LiCo5Mn6Si12N24 (P1) by DFT-r2SCAN → maximum local magnetic moment 3.82 μ_B, saturation magnetisation μ_0M_s 0.09 T, min(E_non-FM) − E_FM -193 meV per magnetic atom
MgScN (P3m1) by DFT-r2SCAN → atomic volume 15.3 Å³ per atom
Cu5SeS4 (C2/m) by r2SCAN+rVV10 → enthalpy of formation -0.27 eV atom⁻¹
Na2BaBeI6 (Cmc21) by DFT-HSE06 → theoretical bandgap 4.42 eV
L12-ordered Mn3Ir by DFT-r2SCAN → theoretical bandgap 0.00 eV; vs measured: band gap = 0 eV (L12 (AuCu3 type), metallic, no gap)
Ba3IrO6 (P21/c) by DFT-r2SCAN → maximum local magnetic moment 1.19 μ_B, saturation magnetisation μ_0M_s 0.00 T, min(E_non-FM) − E_FM -24 meV per magnetic atom
Sc2IrO5 (C2/c) by DFT-r2SCAN → atomic volume 11.2 Å³ per atom
Zr2VMo5N3 (P4/mmm) by DFT-r2SCAN → elastic shear modulus 139 GPa, Young's modulus of elasticity 354 GPa
Ca3Ti2VN6 (P-3m1) by DFT-r2SCAN (remark: the magnetic order is undecided) → net magnetization 0.08 μ_B/atom
W3Mo4Co (Im-3m) by DFT-r2SCAN → elastic shear modulus 132 GPa, Young's modulus of elasticity 342 GPa
MgCoCuZn2As3 (P1) by r2SCAN+rVV10 (remark: the magnetic order is undecided) → maximum local magnetic moment 0.57 μ_B, saturation magnetisation μ_0M_s 0.01 T, absolute DOS spin polarization at E_F 7 %, min(E_non-FM) − E_FM 0.0 meV per magnetic atom
AgAu2O4 (Cmmm) by DFT-r2SCAN → bulk modulus B 60 GPa
FePd2Au (I4/mmm), (1 1 2) surface by DFT-r2SCAN → electron work function 4.84 eV
LiYFe2Zr2N6 (Cm) by DFT-r2SCAN → atomic volume 12.6 Å³ per atom
CuCoF3 (P21/m) by r2SCAN+U → enthalpy of formation -1.86 eV atom⁻¹
CuNbO3 (C2/m) by DFT-HSE06 → theoretical bandgap 2.24 eV; vs measured: band gap = 1.89 eV (powder, diffuse reflectance)